DFT results

Calculations on ZrMnGaC (space group No. 187) with DFT (PBEsol) yield a net magnetic moment μ of 0.31 μ_B/atom. Measurements on PtNi3 (Pm-3m) find a saturation moment per atom of 0.415 μB (Cu3Au type, 0 K, ordered state). Calculations on Cu3Au-type PtNi3 with OFR2 yield a net magnetic moment μ of 0.63 μ_B/atom. With HISS, we obtain for MgMnW2O8 (space group No. 3) (superlattice with 1/1 periodicity) (remark: not the ground state) a net magnetic moment μ of 0.42 μ_B/atom. With DFT (PBEsol), we obtain for GdScCu4 (space group No. 51) (superlattice with 1/1 periodicity) a net magnetic moment μ of 1.19 μ_B/atom. Calculations on Eu2Li2Te2HF (space group No. 115) (superlattice with 1/1 periodicity) with PBEsol0 yield a net magnetic moment μ of 1.75 μ_B/atom. With DFT (PBEsol), we obtain for MoFePt2 (space group P4/mmm) a net magnetic moment μ of 0.82 μ_B/atom. With DFT-LDA, we obtain for NbCu2 (space group Fd-3m) (remark: doubtful: a missing or small moment may come from starting with too little spin, or none) a net magnetic moment μ of 0.00 μ_B/atom. Calculations on NaFeF3 (space group No. 63) with r2SCAN-L yield a net magnetic moment μ of 0.80 μ_B/atom. With PBEsol+SOC, we obtain for U2BiSbTe2 (space group No. 11) (superlattice with 2/2 periodicity) a net magnetic moment μ of 0.70 μ_B/atom. With AM05, we obtain for Co2Ag (space group No. 139) a net magnetic moment μ of 1.06 μ_B/atom. Measurements on Co0.5Ni0.5 (alloy, fcc, Fm-3m) find a saturation moment per atom of 1.173 μB (298 K). With DFT-LDA, we obtain for CoNi (space group No. 129) a net magnetic moment μ of 1.10 μ_B/atom. Calculations on Fe2CoNi4W (space group No. 123) (superlattice with 2/2 periodicity) with GAM yield a net magnetic moment μ of 0.85 μ_B/atom. With OFR2, we obtain for TaNbCo8Cu2 (space group P-4m2) (1 + 1 superlattice) a net magnetic moment μ of 0.63 μ_B/atom. With r2SCAN meta-GGA, we obtain for CoFeAl4 (space group No. 123) a net magnetic moment μ of 0.17 μ_B/atom. With PBEsol+U+SOC, we obtain for NaCuMnTeSe (space group No. 156) (superlattice with 1/1 periodicity) a net magnetic moment μ of 1.00 μ_B/atom. When FeCo2Ga (Fm-3m) is measured, the saturation moment per atom is 1.292 μB. Calculations on FeCo2Ga (space group Fm-3m) with PBEsol+SOC yield a net magnetic moment μ of 1.25 μ_B/atom.